{"compound": "Hf3Co6B3Si2Ge", "space_group": "Fmm2", "method": "r2SCAN", "cell volume per atom [Å^3/atom]": 12}
{"compound": "Sb2O3", "space_group": "P21/m", "system": "at 8 gigapascals", "method": "rev-vdW-DF2", "cell volume per atom [Å^3/atom]": 15, "measured": "Sb2O3 (Fd-3m) at ambient pressure: volume 17.17 Å³/atom (diffraction)"}
{"compound": "Ti2Nb2B3 (titanium niobium boride)", "space_group": "R-3m", "method": "OFR2", "cell volume per atom [Å^3/atom]": 13}
{"compound": "CO2", "space_group": "C2/c", "system": "at 1.5 gigapascals", "method": "LDA", "cell volume per atom [Å^3/atom]": 12, "measured": "CO2 (Pa-3) at ambient pressure: volume 14.82 Å³/atom (150 K, diffraction)"}
{"compound": "Ge3Si2C", "space_group": "P3m1", "method": "r2SCAN", "cell volume per atom [Å^3/atom]": 18}
{"compound": "LiCuIn2Se2S2", "space_group": "C2", "method": "PET-OMAD-S+D3(BJ) (machine-learned potential)", "cell volume per atom [Å^3/atom]": 22}
{"compound": "C18H10Cl2O2S2", "space_group": "P-1", "system": "at 1 gigapascals", "method": "rVV10", "cell volume per atom [Å^3/atom]": 10, "measured": "C18H10Cl2O2S2 (P-1) at ambient pressure: volume 11.20 Å³/atom (130 K, diffraction)"}
{"compound": "La2ZnPtO6", "space_group": "C2/m", "method": "PBEsol", "cell volume per atom [Å^3/atom]": 12}